DFT results

At the r²SCAN level, W6VTa2As (No. 129) (treated as non-magnetic) shows a volume of 16.2 Å³ per atom.
According to r²SCAN, Pd7Se2 (No. 14) has a volume of 15.8 Å³ per atom. When Pd7Se2 (P21/c) is measured, the volume is 15.46 Å³/atom (diffraction).
At the GGA-PBE level, rhombohedral B13C2 shows a volume of 7.5 Å³ per atom.
According to r²SCAN, Ga2B3P5O20 (No. 1) has a volume of 12.1 Å³ per atom.
According to r²SCAN+rVV10, HfBa2Se4 (No. 139) has a volume of 30.8 Å³ per atom.
According to r²SCAN, Cr3CaCs4I12 (No. 204) has a volume of 40.9 Å³ per atom.
According to r²SCAN+rVV10, NbCl4 (C2/m) has a volume of 24.3 Å³ per atom. When it is measured, the volume is 24.57 Å³/atom (diffraction).
According to r²SCAN, NbLi2As2 (No. 164) has a volume of 17.2 Å³ per atom.
According to r²SCAN+U, Sr4FeO5 (Cmcm) has a volume of 16.4 Å³ per atom.
At the r²SCAN+rVV10 level, Ge2SeS (No. 160) shows a volume of 22.4 Å³ per atom.
At the r²SCAN level, Rb4VP2H2 (I4/mmm) shows a volume of 33.7 Å³ per atom.
According to GGA-PBE, AlLiSiS4 (No. 82) has a volume of 21.3 Å³ per atom.
At the r²SCAN+D4 level, OH2I2 (P21) (no spin) shows a volume of 25.0 Å³ per atom.
At the r²SCAN level, α-NaSbS2 shows a volume of 24.4 Å³ per atom. In experiments on NaSbS2 (P-1), the volume is 23.95 Å³/atom (diffraction).
According to r²SCAN+U, Ac2NiCrO6 (C2/m) has a volume of 12.3 Å³ per atom.
According to GGA-PBE, RuAgF8 (No. 2) has a volume of 16.5 Å³ per atom.
According to r²SCAN+rVV10, RbIr4Sb2 (Cmmm) has a volume of 22.4 Å³ per atom.
According to r²SCAN+rVV10, HgB2O3F2 (No. 8) has a volume of 10.2 Å³ per atom.
At the GGA-PBE level, ScFePd2 (I4/mmm) shows a volume of 16.0 Å³ per atom.
At the GGA-PBE level, KCr2F5 (P4/mmm) shows a volume of 13.9 Å³ per atom.
At the r²SCAN level, Tl2Mg3Sm (No. 12) shows a volume of 24.4 Å³ per atom.
At the r²SCAN level, Hf6Rh16Si7 (Fm-3m) shows a volume of 14.6 Å³ per atom.
According to r²SCAN, Sn2Mg7S11 (No. 71) has a volume of 20.6 Å³ per atom.
At the r²SCAN level, Na2MgC2O6 (No. 148) shows a volume of 10.4 Å³ per atom. When it is measured, the volume is 10.52 Å³/atom (diffraction).
According to r²SCAN, Ruddlesden–Popper Ti2Sr3O7 (No. 139) has a volume of 12.9 Å³ per atom. In the lab, it shows a volume of 12.92 Å³/atom (diffraction).
At the r²SCAN+rVV10 level, AcCeF6 (No. 11) shows a volume of 14.4 Å³ per atom.
According to r²SCAN+rVV10, ThLiAsTe (No. 160) has a volume of 27.6 Å³ per atom.
At the r²SCAN level, TaLiO3 (No. 204) shows a volume of 10.7 Å³ per atom. When TaLiO3 (R3c) is measured, the volume is 10.57 Å³/atom (293 K, diffraction).
According to r²SCAN, LiV3Os4 (Im-3m) has a volume of 13.2 Å³ per atom.
At the r²SCAN+rVV10 level, Hg2LiCsBr6 (No. 12) shows a volume of 29.5 Å³ per atom.
According to HSEsol, Ba3Ge7S17 (No. 1) has a volume of 23.9 Å³ per atom.
According to GGA-PBE, Nb2BN (Cmcm) has a volume of 11.1 Å³ per atom.